DFT results

Ce3(BO3)S3 (space group P-1) by HSE06 => calculated smallest direct gap 2.15 eV
tetragonal F4Fr2Mn (space group I4/mmm) by HSE06 => calculated smallest direct gap 4.63 eV, calculated electronic band gap Eg with SOC included 4.56 eV
VSb(PO4)2 (space group P21/m) by HSE06 => calculated smallest direct gap 3.29 eV, calculated electronic band gap Eg with SOC included 3.18 eV
trigonal F6SnSrZn (space group P312) by HSE06 => calculated smallest direct gap 5.07 eV, calculated electronic band gap Eg with SOC included 4.72 eV, calculated Eg^dir (with SOC) 5.04 eV
orthorhombic AgCsS3U (space group Cmcm) by HSE06 => calculated smallest direct gap 2.38 eV
orthorhombic AgScSe4Sn (space group Imma) by HSE06 => calculated smallest direct gap 0.21 eV, calculated electronic band gap Eg with SOC included 0.11 eV, calculated Eg^dir (with SOC) 0.11 eV
monoclinic Ba2CaMoO6 (space group C2/m) by HSE06 => calculated smallest direct gap 3.55 eV, calculated electronic band gap Eg with SOC included 3.53 eV
monoclinic C12H16N4NiO4S (space group C2/c) by HSE06 => calculated smallest direct gap 4.84 eV
cubic F6Fr3Mo (space group Fm-3m) by r2SCAN+U => calculated smallest direct gap 3.28 eV, calculated electronic band gap Eg with SOC included 3.19 eV
monoclinic Na4P4O12·4H2O (space group P21/c) by HSE06 => calculated smallest direct gap 7.19 eV, calculated electronic band gap Eg with SOC included 7.19 eV
rhombohedral B6BaKO12Y (space group R3) by HSE06 => calculated smallest direct gap 7.13 eV, calculated electronic band gap Eg with SOC included 7.04 eV
monoclinic B2BeLi2O5 (space group C2/c) by HSE06 => calculated smallest direct gap 7.63 eV, calculated electronic band gap Eg with SOC included 7.53 eV
orthorhombic BaCuPuSe3 (space group Cmcm) by HSE06 => calculated smallest direct gap 1.29 eV
monoclinic C8H7NS (space group P2_1) by HSE06 => calculated smallest direct gap 4.59 eV, calculated electronic band gap Eg with SOC included 4.49 eV
monoclinic As2O12SZr2 (space group Cc) by HSE06 => calculated smallest direct gap 6.51 eV, calculated electronic band gap Eg with SOC included 6.48 eV
monoclinic Ac2Cs3O6Pr (space group C2/m) by HSE06 (remark: 4f levels left out) => calculated smallest direct gap 3.85 eV, calculated electronic band gap Eg with SOC included 3.64 eV, calculated Eg^dir (with SOC) 3.64 eV
rhombohedral CdCl3Na (space group R-3) by HSE06 => calculated smallest direct gap 5.34 eV, calculated electronic band gap Eg with SOC included 5.23 eV
Li6Gd(BO3)3 (space group P21/c) by r2SCAN => calculated smallest direct gap 4.80 eV
C8H2Ni2O6 (space group R-3) by r2SCAN+rVV10 => calculated smallest direct gap 1.53 eV
Pu2Hf2O5S2 (space group I4/mmm) by HSE06 => calculated smallest direct gap 1.00 eV
trigonal ordered ZnTe0.5Se0.5 (space group P3m1) by HSE06 => calculated smallest direct gap 1.50 eV, calculated electronic band gap Eg with SOC included 1.21 eV, calculated Eg^dir (with SOC) 1.21 eV; vs measured: ZnTe0.5Se0.5 (alloy, F-43m): band gap 2.12 eV
tetragonal AgCu2F8Na (space group I-4) by HSE06 => calculated smallest direct gap 1.16 eV, calculated electronic band gap Eg with SOC included 1.16 eV
monoclinic LuCl3 (lutetium(III) chloride) (space group C2/m) by HSE06 => calculated smallest direct gap 6.26 eV, calculated electronic band gap Eg with SOC included 6.13 eV
monoclinic Cr4S8TlV (space group Cm) by HSE06 => calculated smallest direct gap 2.02 eV, calculated electronic band gap Eg with SOC included 2.00 eV
orthorhombic MnO8Sb2V (space group Cmmm) by HSE06 => calculated smallest direct gap 2.38 eV, calculated electronic band gap Eg with SOC included 2.34 eV
monoclinic germanium oxide by HSE06 => calculated smallest direct gap 4.07 eV, calculated electronic band gap Eg with SOC included 4.07 eV; vs measured: GeO2 (rutile, P42/mnm): band gap 4.68 eV (10 K, optical absorption)
tetragonal Cs2O16S3U2 (space group P-42_1m) by HSE06 => calculated smallest direct gap 4.24 eV, calculated electronic band gap Eg with SOC included 4.00 eV, calculated Eg^dir (with SOC) 4.00 eV
monoclinic PbRb2S2 (space group P2_1/c) by HSE06 => calculated smallest direct gap 2.23 eV, calculated electronic band gap Eg with SOC included 2.08 eV, calculated Eg^dir (with SOC) 2.08 eV
trigonal Tb2O2Se (terbium oxide selenide) (space group P-3m1) by HSE06 (remark: 4f levels left out) => calculated smallest direct gap 3.38 eV
triclinic C24H30S2Se4 (space group P-1) by HSE06 => calculated smallest direct gap 1.83 eV, calculated electronic band gap Eg with SOC included 1.69 eV
Ca3USc2P6 (space group C2/m) by HSE06 => calculated smallest direct gap 1.51 eV, calculated electronic band gap Eg with SOC included 1.11 eV, calculated Eg^dir (with SOC) 1.51 eV
RbLiWBr6 (space group C2/c) by HSE06 => calculated smallest direct gap 1.27 eV